Calculated properties

RbKSe5 [#8] by LDA (remark: doubtful: it includes the strain energy of another functional's geometry) -> heat of formation -0.61 eV/atom
K2PdHg2Cl8 [C2/m] by SCAN+rVV10 (remark: doubtful: it includes the strain energy of another functional's geometry) -> heat of formation -1.24 eV/atom
CoCu4Al5 [#12] by HISS -> computed electronic band gap 0.00 eV
Ni2Cu3 [#71], +1% biaxial strain in the (100) plane by HISS -> average in-plane stress (tensile positive) 1.256 GPa
Cd3Be2Se4Te [#44] by r²SCAN+D3(BJ)-ATM+SOC -> mean atomic volume 24.1 Å³ per atom
α-Y2Si2O7 [P-1] by PBEsol -> mean atomic volume 11.8 Å³ per atom [observed: volume = 11.89 Å³/atom (diffraction)]
Ga7As4Sb3 [#146] by HSE06 -> average electron effective mass 0.05 m0
Mg2CdZnO4 [#156] by PBEsol -> orientationally averaged effective hole mass (harmonic average) 0.918 m0
BaSr2O3 [#15] by PBEsol -> mean atomic volume 18.1 Å³ per atom
stannic oxide [#164] by r²SCAN (remark: doubtful: it includes the strain energy of another functional's geometry) -> heat of formation -1.67 eV/atom [observed: SnO2 (rutile, P42/mnm): formation enthalpy = -138.8 kcal/mol]
iridium monoboride [#63], +3% biaxial strain in the (010) plane by PBEsol+D3(BJ)+SOC -> mean atomic volume 11.1 Å³ per atom
CoRh2Se2O2 [#74] by r²SCAN+rVV10 -> DOS within ~0.4 eV of E_F 0.441 states/eV per atom
HgCd4S5 [#82] by HSE06 -> mean atomic volume 25.7 Å³ per atom
Cs2CrClBr5 [#107], +2.4% biaxial strain in the (001) plane by AM05 -> net magnetic moment μ 0.25 μ_B/atom
MgCrSi4O10 [#130] by LDA+U -> net magnetic moment μ 0.25 μ_B/atom
FeMoB2 [#38] by PBEsol -> heat of formation -0.43 eV/atom
ferrous sulfide [#187], at 3 GPa by PBEsol+SOC (remark: not the ground state) -> net magnetic moment μ 1.02 μ_B/atom
FeCu8 [#139] by r²SCAN -> DOS within ~0.2 eV of E_F 0.534 states/eV per atom, spin polarization near E_F -48.58 %, highest spin moment of any atom 2.951 Bohr magnetons
PdCuSn [#129] by MACE-MPA-0 (machine-learned potential) -> mean atomic volume 17.2 Å³ per atom
Ag2Cr2O7 [C2/m] by PBEsol -> mean atomic volume 14.1 Å³ per atom [observed: Ag2Cr2O7 (P-1): volume = 13.74 Å³/atom (diffraction)]
Mg2Cd2SSe2Te [#38] by optB86b-vdW (remark: doubtful: it includes the strain energy of another functional's geometry) -> heat of formation -0.87 eV/atom
PdRu6Sn4 [P3m1] by r²SCAN -> net magnetic moment μ 0.37 μ_B/atom
Pb2FeNbO6 [#225], +2.4% uniaxial strain along [110], other dimensions held by MVS (remark: not the ground state) -> net magnetic moment μ 0.50 μ_B/atom
La2FeIr4Pb3 [#115] by PET-OMat-S (machine-learned potential) (remark: without LO-TO splitting) -> ω_max(Γ) 179 cm⁻¹
Ca2Al3Ga5 [#3] by r²SCAN -> DOS within ~0.2 eV of E_F 0.166 states/eV per atom
perovskite potassium trifluorozincate, +2.4% biaxial strain in the (110) plane, other dimensions held by PET-OMat-S (machine-learned potential) -> elastic strain energy 7.688 meV atom⁻¹, average in-plane stress (tensile positive) 3.435 GPa
C5H11NO2 [P21/c], at 6 GPa by rVV10 (remark: doubtful) -> orientationally averaged effective hole mass (harmonic average) 3.082 m0
Au4B [#166], -1.6% biaxial strain in the (0001) plane by r²SCAN -> DOS within ~0.2 eV of E_F 0.327 states/eV per atom, elastic strain energy 3.115 meV atom⁻¹, average in-plane stress (tensile positive) -1.873 GPa
MgMnMo2O8 [#3], +1% biaxial strain in the (010) plane by HSE06 -> computed electronic band gap 2.65 eV
CdI2-type silicon disulfide [#164], +2.25% shear strain between [0001] and [11-20] by rev-vdW-DF2 (remark: doubtful) -> orientationally averaged effective hole mass (harmonic average) 0.568 m0
C8H18N2Se4 [#12] by r²SCAN+D3(BJ)-ATM -> orientationally averaged effective hole mass (harmonic average) 2.356 m0
GaAl3N2As2 [#8] by HSE06 (remark: doubtful) -> computed electronic band gap 0.33 eV